We ran SevenNet-l3i5 (machine-learned potential) on ordered Hf0.5Zr0.5 (P-6m2) and found that its bulk modulus is 98 GPa.
We ran optB88-vdW on AuInClBr (Amm2) (on the lattice of AgInClBr) (remark: doubtful) and found that its density of states within about 0.2 eV of the Fermi level is 0.258 states/eV per atom.
We ran DFT (PBEsol) on SrPbRu2O6 (I-42m) (+1% biaxial strain parallel to (110)) and found that its lattice constant a is 5.500 Å, its lattice constant c is 8.020 Å, its density is 8.120 g/cm³, its mean distance to the nearest neighbour is 2.092 Å, its shortest distance from O to its first shell of neighbours is 1.967 Å and its longest distance from O to its first shell of neighbours is 2.006 Å.
When Rb2AuAlF6 (Fm-3m) is calculated with PBEsol+D3, the calculated band gap is 1.5 eV.
Measurements on unstrained Pt2Si (α, ZrH2 type, I4/mmm) find a density of 15.196 g/cm³ (at 34 at.% Si, X-ray density). Measurements on unstrained Pt2Si (I4/mmm) find a = 3.948, c = 5.963 Å (diffraction). When tetragonal Pt2Si (uniaxially strained by +1.5% along [001]) is calculated with DFT (PBE), the lattice constant a is 3.951 Å, the lattice constant c is 6.108 Å, the density is 14.57 g/cm³, the mean distance to the nearest neighbour is 2.497 Å, the shortest distance from Si to its first shell of neighbours is 2.497 Å and the longest distance from Si to its first shell of neighbours is 2.497 Å.
When wurtzite MgS (P63mc) (initial space group Cmc21) is calculated with DFT (PBEsol), the calculated smallest direct gap is 3.314 eV.
We ran GLLB-SC on SrI2 (Fm-3m) (+1.5% biaxial strain in the (001) plane) (remark: doubtful) and found that its electron effective mass is 0.52 electron masses.
When Ga3P2As (Imm2) is calculated with DFT (PBEsol), the bulk modulus is 80 GPa.